formula, space group, functional, result, experiment
NaNd2IrO6 (sodium neodymium iridium oxide), P2_1/c, r2SCAN meta-GGA, energy offset ΔE to the next same-spin valence band 0.00 eV, -
C8H7BrO, Cc, r²SCAN+rVV10, shear modulus of elasticity 4.6 GPa; Young's modulus 12.2 GPa; transverse contraction ratio 0.33; density 1.85 g/cc; inverse volume compressibility 11.5 GPa; universal anisotropy index (5G_V/G_R + K_V/K_R − 6) 2.9, -
Fe2RuI8 (iron ruthenium iodide), C2/m, r²SCAN+U+rVV10 shifted to the HSE06 gap, 589 nm refractive index for polarization 41° off the c-axis 2.16; refractive index at 589 nm for light polarized along b 2.39; principal refractive index at 589 nm (41° from a) 3.76, -
SrCaSiO4, P21/m, r2SCAN meta-GGA, average volume per atom 13.9 Å³/atom, SrCaSiO4 (Pna21): volume = 13.21 Å³/atom (diffraction)
Ag3GeP7, P21/m, r2SCAN meta-GGA, elastic stiffness constant C46 -11.1 GPa, -
Ac2N2Te, C2/c, r2SCAN meta-GGA, shortest N–N bond length 1.41 Å; nearest-neighbour bond length d(Ac–N) 2.40 Å; nearest-neighbour bond length d(Ac–Te) 3.38 Å, -
AlB2LaO6, R-3, GW (G0W0 from r²SCAN), calculated bandgap energy 8.27 eV, -
NaVWO6 (sodium vanadium tungsten oxide), Cm, r2SCAN meta-GGA, SOC-corrected cohesive energy 5.77 eV/atom, -
Y4Pt3Au, Pmm2, r2SCAN meta-GGA, ρλ product along the least favorable axis 29.7 ×10⁻¹⁶ Ω m², -
cesium tellurite (Cs2TeO3), P321, r²SCAN+rVV10, effective mass of holes in the a–b plane 5.9 mₑ; effective mass of holes in the c direction 2.2 mₑ, -
RhIr2Cu intermetallic, P4mm, r2SCAN meta-GGA, intraband plasma frequency 6.39 eV; Fermi velocity v_F (rms) 5.55 ×10⁵ m/s; interconnect figure of merit ρλ 7.12 ×10⁻¹⁶ Ω m²; minimum plasma frequency 5.65 eV; max. plasma freq. 6.73 eV; resistivity scaling figure of merit ρλ for the best axis 6.41 ×10⁻¹⁶ Ω m², -
CeNaO5P, C2/c, HSE06 hybrid DFT, calculated bandgap energy 4.01 eV, -
As2BaFeO8, C2/m, r²SCAN+U, magnetic moment 0.00 μ_B/atom, -
Mn5Si2O10, P21/c, r²SCAN+U, conduction-band effective mass 10.00 mₑ, -
Zr5Ir2 intermetallic, C2/c, r2SCAN meta-GGA, ρλ product along the least favorable axis 51.8 ×10⁻¹⁶ Ω m², -
Sr2ScMg3Sn4 intermetallic, P-4m2, r2SCAN meta-GGA, R at λ = 450 nm 49 %; R at λ = 550 nm 47 %; R at λ = 633 nm 45 %; R at λ = 650 nm 45 %, -
C18H20Cl6N2Si2, P-1, r²SCAN+rVV10, elastic stiffness constant C11 14.8 GPa; elastic stiffness constant C12 4.5 GPa; elastic stiffness constant C13 7.5 GPa; elastic stiffness constant C22 16.8 GPa; elastic stiffness constant C23 9.3 GPa; elastic stiffness constant C33 24.4 GPa, -
LaMg16Al12 intermetallic, R3m, r2SCAN meta-GGA, mean Bader charge on lanthanum atoms 0.82 e; mean Bader charge on magnesium atoms 1.34 e; mean Bader charge on aluminum atoms -1.86 e, -
RbAg2AuS2 (rubidium silver gold sulfide), C2/m, r²SCAN+rVV10, elastic stiffness constant C44 14.1 GPa; elastic stiffness constant C55 14.8 GPa; elastic stiffness constant C66 12.1 GPa; elastic stiffness constant C15 2.1 GPa; elastic stiffness constant C25 -4.4 GPa; elastic stiffness constant C35 0.2 GPa, -
Rb2BaO2 (rubidium barium oxide), P-3m1, r²SCAN+rVV10, nearest-neighbour bond length d(Rb–O) 2.69 Å; nearest-neighbour bond length d(Ba–O) 2.78 Å, -
Mg5Rh6Zn intermetallic, Immm, r2SCAN meta-GGA, R at λ = 450 nm 50 %; R at λ = 550 nm 50 %; R at λ = 633 nm 54 %; R at λ = 650 nm 56 %, -
PbBi6Te10, R-3m, r²SCAN+rVV10, lead 6s occupation number per atom 1.9; band center ε_6s − E_VBM of occupied Pb states -7.73 eV; lead 6p occupation number per atom 1.8; bismuth 6s occupation number per atom 2.0; band center ε_6s − E_VBM of occupied Bi states -10.88 eV; bismuth 6p occupation number per atom 2.6, -
BCAO (BaCo2(AsO4)2), R-3, r²SCAN+U, cobalt site moment 2.62 μ_B, "ordered moment = 2.5 μB (single crystal, for Co, 1.8 K, VSM)"
Y3RhIr2In3 intermetallic, P-62m, r2SCAN meta-GGA, elastic stiffness constant C11 165 GPa; elastic stiffness constant C12 92.9 GPa; elastic stiffness constant C13 96.7 GPa; elastic stiffness constant C33 138 GPa; elastic stiffness constant C44 49.7 GPa, -